{"formula": "InGa₃P₃As", "sg": "No. 6", "xc": "GFN1-xTB (tight binding)", "B0 [GPa]": 69}
{"formula": "CdAs₂ (cadmium diarsenide)", "sg": "No. 98", "case": "substitutional Pt on the Cd site (Pt_Cd), on 1 of 8 sublattice sites", "xc": "LAK", "remark": "doubtful: it includes the strain energy of another functional's geometry", "substitution energy [eV]": 0.76}
{"formula": "Hf2CoCu3Al2", "sg": "P3m1", "case": "Cd substituting for Cu (next to 3 Al, 3 Co, 1 Cu and 4 Hf), 1 in 12", "xc": "r2SCAN", "substitution energy [eV]": 1.20}
{"formula": "LaCu₂Zn₄(101) slab", "sg": "No. 139", "case": "12.1 Å thick film", "xc": "r2SCAN", "mean nearest-neighbor separation [Å]": 2.574, "height difference between the highest and lowest nuclei in the film [Å]": 10.94, "closest atom–atom distance [Å]": 2.440}
{"formula": "La₂Ag₂Al₃", "sg": "No. 12", "case": "substitutional Si on the Al site (Si_Al) (5-fold site), on 1 of 12 sublattice sites", "xc": "LDA", "remark": "doubtful: it includes the strain energy of another functional's geometry", "substitution energy [eV]": -0.17}
{"formula": "NiAuSn6", "sg": "C2/m", "xc": "vdW-DF-C09", "remark": "doubtful", "density of states N(E) averaged over approximately EF ± 0.4 eV [states/eV per atom]": 0.473}
{"formula": "Cs₂GeI₄(100) slab", "sg": "No. 139", "case": "8.7 Å thick film", "xc": "HSE06", "computed bandgap [eV]": 1.56}
{"formula": "MgAl2O4", "sg": "Cmcm", "case": "Sn substituting for Mg, 1 in 6", "xc": "HSE06", "lattice parameter a [Å]": 2.818, "unit-cell parameter b [Å]": 9.255, "c [Å]": 9.497, "doped-site bond distance d_avg, averaged over the 6 nearest neighbours [Å]": 2.337, "ΔV_atom/V_atom [%]": 4.239}
{"formula": "ScPt₂Zn(110) slab", "sg": "No. 123", "case": "7.0 Å thick film", "xc": "PBEsol", "workfunction [eV]": 4.46}
{"formula": "HfZr₆In", "sg": "No. 187", "case": "substitutional Ta on the Zr site (Ta_Zr) (site 1 of 2), Ta doping level: 16.7%", "xc": "r2SCAN", "lattice parameter a [Å]": 6.305, "c [Å]": 5.107, "doped-site bond distance d_avg, averaged over the 12 nearest neighbours [Å]": 3.144, "ΔV_atom/V_atom [%]": -3.402}
{"formula": "RbAg₃Te₂(110) slab", "sg": "No. 12", "case": "4.3 Å thick film", "xc": "HSE06", "CBM depth below vacuum [eV]": 2.17}
{"formula": "ordered PbS₀.₇₅Se₀.₂₅", "sg": "No. 65", "case": "substitutional As on the S site (As_S) (site 3 of 3), on 1 of 12 sublattice sites", "xc": "HSE06", "substitution energy [eV]": 1.84}
{"formula": "L12 Ni₃Ga", "xc": "SevenNet-l3i5 (machine-learned potential)", "volume [Å³ per atom]": 11.4}
{"formula": "ordered Mg₀.₅Zn₀.₅O(100) slab", "sg": "No. 51", "case": "19.1 Å thick film", "xc": "HSE06", "computed direct band gap [eV]": 4.136, "experiment": "Mg0.5Zn0.5O (alloy, P63mc): band gap 4.5 eV (film)"}
{"formula": "BaZnTiSe₄", "case": "thin film exposing the (100) face, around 12 Å in thickness, indices relative to the ordered structure's axes, outermost Se exchanged for Te", "xc": "HSE06", "ionisation energy [eV]": 6.17}
{"formula": "half-Heusler NbIrGe", "sg": "F-43m", "case": "neutral Li interstitial, 24-atom cell", "xc": "PBEsol", "remark": "doubtful: the moment doesn't fit the electron count, so bands are partly filled on this k-mesh", "M_tot per cell [μ_B]": 0.524, "highest spin magnetic moment among all atomic sites [μ_B]": 0.054}
{"formula": "Ti2MoCo2IrSi3", "sg": "Pm", "xc": "PBEsol", "density of states N(E) averaged over approximately EF ± 0.4 eV [states/eV per atom]": 0.762, "enthalpy of mixing ΔH_mix from the Amm2 end members Ti₂MoCo₃Si₃ and Ti₂MoIr₃Si₃ [meV/atom]": -1.378}
{"formula": "Ba₂LaRuO₆", "sg": "No. 148", "case": "substitutional Y on the La site (Y_La), on 1 of 4 sublattice sites", "xc": "PBEsol", "remark": "not the ground state", "substitution energy [eV]": -0.72}
{"formula": "Li2B4O7", "sg": "I41cd", "case": "As substituting for O (site 3 of 4), 1 in 28", "xc": "r2SCAN+rVV10", "computed largest eigenvalue gap in the neighborhood of the Fermi level [eV]": 2.746, "computed energy gap between occupied and unoccupied states [eV]": 1.644, "experiment": "undoped Li2B4O7 (I41cd): optical gap 7.3 eV (absorption edge)"}
{"formula": "Ta₂NbMoS₈", "sg": "No. 25", "case": "neutral S vacancy (V_S) (next to 2 Nb and 1 Ta), calculated in a cell of 24 atoms", "xc": "LDA", "density of states N(E) averaged over approximately EF ± 0.4 eV [states/eV per atom]": 0.421}
{"formula": "Ca2MgPt2", "case": "(100) film, about 9 Å thick, with Sr for the outermost Ca", "xc": "optB88-vdW", "remark": "doubtful", "density of states N(E) averaged over approximately EF ± 0.2 eV [states/eV per atom]": 0.461}
{"formula": "ordered Ga₀.₅Al₀.₅N(100) slab", "sg": "No. 29", "case": "13.6 Å thick film", "xc": "LDA", "remark": "doubtful: it includes the strain energy of another functional's geometry", "specific surface energy [J/m²]": 2.16}
{"formula": "InGa₅P₃As₃", "sg": "No. 25", "case": "substitutional Si on the As site (Si_As) (site 1 of 2), on 1 of 6 sublattice sites", "xc": "PET-OMat-S+D3(BJ) (machine-learned potential)", "substitution energy [eV]": 1.16}
{"formula": "MnCoPtAl", "sg": "F-43m", "case": "(110) surface, 4.2 Å film", "xc": "r2SCAN", "workfunction [eV]": 4.63}